First-principles data

- spinel MgV2O4 in Fd-3m: SCAN (remark: not the ground state) density of states within about 0.4 eV of the Fermi energy 0.513 states/eV per atom, spin polarization near E_F 99.84 %, largest local spin magnetic moment μ_spin 1.834 μB; vs experimental value: ordered moment = 0.47 μB (for V, the component along c, at a low temperature, by neutron diffraction, on a single crystal)
- monoclinic Cu3AsSSe3 in Cm, germanium on the arsenic site, 1 of 4 replaced: OFR2 density of states within about 0.4 eV of the Fermi energy 0.388 states/eV per atom
- TiNbGe in I4/mmm: DFT (r2SCAN) density of states within about 0.4 eV of the Fermi energy 0.574 states/eV per atom
- rhombohedral Sc4Ru3Ga in R-3m, neutral scandium monovacancy (next to 1 Ga, 7 Ru and 6 Sc), calculated in a cell of 32 atoms: r2SCAN-L density of states within about 0.4 eV of the Fermi energy 0.537 states/eV per atom
- tetragonal Sc3CoAu2 in P4/mmm, zinc on the gold site, with 25% zinc: vdW-DF-cx density of states within about 0.4 eV of the Fermi energy 0.749 states/eV per atom, spin polarization near E_F 1.56 %, largest local spin magnetic moment μ_spin 0.665 μB
- Ta5W2CN6 in P3m1, O substituting for N (site 3 of 6), 4.17% O: mBEEF density of states within about 0.4 eV of the Fermi energy 0.290 states/eV per atom
- tetragonal ZrGaAl2 in P4/mmm: hybrid DFT (HSE06) density of states within about 0.4 eV of the Fermi energy 0.357 states/eV per atom
- tetragonal La2RuNi3Si4 in P-4m2: HISS density of states within about 0.4 eV of the Fermi energy 0.302 states/eV per atom, Voigt–Reuss–Hill shear modulus 87.50 GPa, Young's modulus (Voigt–Reuss–Hill average) 216.3 GPa, C11 275.3 GPa, C12 71.51 GPa, C13 94.03 GPa
- AlB2-type tantalum diboride in P6/mmm, bromine on the boron site, 1 of 16 replaced: HSEsol density of states within about 0.4 eV of the Fermi energy 0.233 states/eV per atom
- trigonal LaY2Ga6 in P-31m, germanium on the gallium site, 1 of 18 replaced: DFT-PBEsol density of states within about 0.4 eV of the Fermi energy 0.436 states/eV per atom
- SrPtAuIn in R3m, neutral Pt-on-In antisite, 32-atom cell: DFT (r2SCAN) density of states within about 0.4 eV of the Fermi energy 0.370 states/eV per atom
- tetragonal Ba2Pt5Si in I4mm, gallium on the silicon site, 1 of 4 replaced: hybrid DFT (HSE06) density of states within about 0.4 eV of the Fermi energy 0.298 states/eV per atom
- Cu3Ag2Zn in Cmmm: DFT-PBEsol density of states within about 0.4 eV of the Fermi energy 0.283 states/eV per atom
- rock-salt ScS in Fm-3m, Te substituting for S, 1 in 16: vdW-DF2 density of states within about 0.4 eV of the Fermi energy 0.673 states/eV per atom
- rhombohedral TaBi6O12 in R-3, neutral interstitial bismuth, calculated in a cell of 38 atoms: vdW-DF3-opt2 density of states within about 0.4 eV of the Fermi energy 0.119 states/eV per atom
- tetragonal Cu8Sb in I4/mmm, neutral hydrogen at an interstitial site, calculated in a cell of 27 atoms: r2SCAN+SOC density of states within about 0.4 eV of the Fermi energy 0.287 states/eV per atom
- HfTi5Ga6 in Immm, neutral Ga vacancy (next to 4 Ga, 2 Hf and 6 Ti), 36-atom cell: DFT (r2SCAN) density of states within about 0.4 eV of the Fermi energy 0.675 states/eV per atom
- rhombohedral CrMn3S6 in R-3, lead on the manganese site (site 2 of 2), 1 of 9 replaced: DFT (r2SCAN) density of states within about 0.4 eV of the Fermi energy 0.367 states/eV per atom, spin polarization near E_F 82.12 %, total magnetic moment per cell 22.36 μB, largest local spin magnetic moment μ_spin 4.236 μB
- Y2ZrN3 in I4/mmm, La substituting for Y, 1 in 10: BEEF-vdW density of states within about 0.4 eV of the Fermi energy 0.203 states/eV per atom
- tetragonal Au3Cu2 in I4/mmm: HISS (remark: doubtful) density of states within about 0.4 eV of the Fermi energy 0.197 states/eV per atom
- tetragonal Pd14AuBi in P4/mmm: TASK density of states within about 0.4 eV of the Fermi energy 1.262 states/eV per atom
- tetragonal Sr8PtBi5 in I-4, neutral platinum antisite on the bismuth site (site 1 of 2), calculated in a cell of 28 atoms: r2SCAN+SOC density of states within about 0.4 eV of the Fermi energy 0.344 states/eV per atom
- monoclinic CaIn2SnTe4 in P2/m: DFT-PBEsol density of states within about 0.4 eV of the Fermi energy 0.432 states/eV per atom
- SrY2Sn9 in P4/mmm, Hf substituting for Y, 1 in 4: r2SCAN+SOC density of states within about 0.4 eV of the Fermi energy 0.470 states/eV per atom